At the DFT (PBEsol) level, α-iron tetraphosphide shows a formation energy per atom of -0.49 eV per atom.
According to rev-vdW-DF2, A15 Ti3Au has a formation energy per atom of -0.39 eV per atom.
At the MACE-MPA-0 (a learned potential that was trained on PBE), at its own relaxed structure and not DFT's level, rubidium carbonate (Rb2CO3) in P21/c, #14 shows a formation energy per atom of -1.70 eV per atom. In the lab, it shows a formation enthalpy of -1136 kJ/mol (298 K).
According to HSEsol, pyrite-type OsS2 in Pa-3 has a formation energy per atom of -0.64 eV per atom. Experiment gives OsS2 (Pa-3) a formation enthalpy of -147 kJ/mol.
According to PBE+D3, Al2Mo3O12 in P21/c (remark: D3 may have made this false) has a formation energy per atom of -2.29 eV per atom.
At the PET-OMat (a learned potential that was trained on PBE), at its own relaxed structure and not DFT's level, LaRh in Cmcm, #63 shows a formation energy per atom of -0.72 eV per atom. Experimentally, it has a formation enthalpy of -113 kJ/mol (298 K, high temperature calorimetry).
At the r2SCAN+rVV10, corrected for spin-orbit coupling level, FeB-type HfSi in Pnma shows a formation energy per atom of -0.89 eV per atom. As measured, HfSi (Pnma) has a formation enthalpy of -34 kcal/mol (298 K, listed as formation energy).
At the r2SCAN, corrected for spin-orbit coupling level, Cs3Bi2I6Cl3 in P-3m1, #164 shows a formation energy per atom of -1.26 eV per atom.
At the LAK level, titanite-type CaSi2O5 in C2/c shows a formation energy per atom of -3.07 eV per atom. As measured, CaSi2O5 (P-1) has a formation enthalpy of -2483 kJ/mol (by high-temperature oxide melt calorimetry).
At the PBE+U level, LaVI5O16 in P21/c, #14 shows a formation energy per atom of -1.27 eV per atom.
At the r2SCAN+D3 level, AgTaO3 in R3c shows a formation energy per atom of -2.24 eV per atom.
At the HSEsol level, K3CdB5O10 in P21/c (remark: it relaxed far from the starting structure) shows a formation energy per atom of -2.37 eV per atom.
According to BLYP, δ-yttrium dihydride has a formation energy per atom of -0.70 eV per atom. Measurements on it find a formation enthalpy of -54 kcal/mol (298.15 K).
According to rVV10, long-period superstructure ε-Cu3Sn has a formation energy per atom of 0.04 eV per atom. Measurements on Cu3Sn (ε) find a formation enthalpy of -33 kJ/mol, or -0.085 eV/atom (298 K).
According to PBE+D3, cochromite (cobalt chromite) (remark: D3 may have made this false) has a formation energy per atom of -1.66 eV per atom. As measured, CoCr2O4 (Fd-3m) has a formation enthalpy of -1430 kJ/mol, or -2.12 eV/atom (298 K, thermochemical tables).
At the B3LYP level, Yb2CdS4 thiospinel shows a formation energy per atom of -1.65 eV per atom.
At the DFT (PBE) level, disodium octaborate (Na2B8O13) in P21/c, #14 shows a formation energy per atom of -2.40 eV per atom. Measurements on it find a formation enthalpy of -5902.8 kJ/mol (298 K).
According to SCAN, Tl2Ba2CaCu2O8 in I4/mmm has a formation energy per atom of -1.70 eV per atom.
According to HSE06+D3, Rb2In2(Te4O10)(TeO3)2 in P-1, #2 has a formation energy per atom of -1.30 eV per atom.
According to r2SCAN+rVV10, corrected for spin-orbit coupling, KOs2O6 in Fd-3m has a formation energy per atom of -1.34 eV per atom.
At the rev-vdW-DF2 level, zinc gallate spinel shows a formation energy per atom of -1.90 eV per atom.
According to vdW-DF-cx, Ga4SnS7 in Pc, #7 has a formation energy per atom of -0.68 eV per atom.
At the RPBE level, tetraberyllium boride (Be4B) in P4/nmm, #129 shows a formation energy per atom of -0.01 eV per atom. In the lab, it shows a formation enthalpy of -0.163 eV/atom (298 K).
According to rev-vdW-DF2, rhenium trichloride (ReCl3) in R-3m, #166 has a formation energy per atom of -0.82 eV per atom. In experiments on it, the formation enthalpy is -264 kJ/mol (298 K).
At the B3LYP level, niobium triselenide (NbSe3) in P21/m, #11 (remark: it relaxed far from the starting structure) shows a formation energy per atom of -0.71 eV per atom.
At the revPBE+D3 level, Li2Pt3B in P4332 shows a formation energy per atom of -0.58 eV per atom.
At the HSEsol level, reedmergnerite (NaSi3BO8) shows a formation energy per atom of -2.84 eV per atom.
According to hybrid DFT (HSE06), Nd10OSe14 in I41/acd, #142 has a formation energy per atom of -2.25 eV per atom.
At the DFT (PBE) level, thorium dioxide (ThO2) in Fm-3m, #225 shows a formation energy per atom of -3.88 eV per atom. As measured, it has a formation enthalpy of -293.2 kcal/mol (face-centered cubic, 298 K).
At the DFT (LDA) level, chalcopyrite zinc silicon phosphide in I-42d, #122 shows a formation energy per atom of -0.33 eV per atom. In the lab, it shows a formation enthalpy of -123.9 kJ/mol.
According to vdW-DF3-opt2, KSbSe2 in P-1, #2 has a formation energy per atom of -0.70 eV per atom.
According to DFT (r2SCAN), FeSi-type PdGa has a formation energy per atom of -0.65 eV per atom. Measurements on it find a formation enthalpy of -143 kJ/mol (give or take 0.024, by high-temperature direct synthesis calorimetry).